ZnO(11-20) [R3m], t_film = 4.8 Å by HISS -> calculated band gap 3.9 eV [measured: bulk ZnO (P63mc): band gap = 3.37 eV (powder, 10 K, photoluminescence)]